DFT results

At the r2SCAN meta-GGA level, the Sr-Cu-In compound Sr$_6$Cu$_2$In (Immm, No. 71) shows a volume of 36.8 Å³/atom. According to r2SCAN+rVV10, FrSnS$_3$ (francium tin sulfide) (P-1, No. 2) has a volume of 31.1 Å³/atom. According to r2SCAN meta-GGA, LaAg6Sn6 (Immm) has a volume of 22.4 Å³/atom. According to r2SCAN meta-GGA, Pd8Cu2Te (C2/m) has a volume of 14.9 Å³/atom. According to r2SCAN meta-GGA, La$_2$PdO$_5$ (lanthanum palladium oxide) (I4/m, No. 87) has a volume of 15.1 Å³/atom. According to r2SCAN+rVV10, Y6RuTe5 (C2/m) has a volume of 29.1 Å³/atom. According to r2SCAN+U, Na$_2$SrVO(PO$_4$)$_2$ (Pnma, No. 62) has a volume of 12.0 Å³/atom. Experiment gives Na2SrVO(PO4)2 (Pnma) a volume of 12.05 Å³/atom (diffraction). According to r2SCAN meta-GGA, the Pd-Zn compound Pd$_2$Zn$_3$ (R-3m, No. 166) has a volume of 14.0 Å³/atom. At the r2SCAN meta-GGA level, the Sc-Hf-Zr compound Sc$_3$HfZr$_4$ (Pmn2$_1$, No. 31) shows a volume of 23.6 Å³/atom. At the r2SCAN meta-GGA level, PuGeON (Pmmn, No. 59) shows a volume of 15.3 Å³/atom. According to r2SCAN meta-GGA, Na$_2$MnGe$_2$S$_6$ (Cc, No. 9) has a volume of 23.7 Å³/atom. According to r2SCAN meta-GGA, EuAl$_2$CmO$_6$ (Imm2, No. 44) has a volume of 10.5 Å³/atom. According to r2SCAN meta-GGA, RhPdSn (Pnma) has a volume of 16.2 Å³/atom. At the r2SCAN meta-GGA level, the Mg-In-Bi compound Mg$_3$In$_2$Bi (P4/mmm, No. 123) shows a volume of 24.1 Å³/atom. At the r2SCAN meta-GGA level, BaRhPtGe$_2$ (barium rhodium platinum germanide) (I-4m2, No. 119) shows a volume of 22.0 Å³/atom. At the r2SCAN meta-GGA level, the Sc-Rh-Al compound Sc$_2$Rh$_3$Al (P4/mmm, No. 123) shows a volume of 15.4 Å³/atom.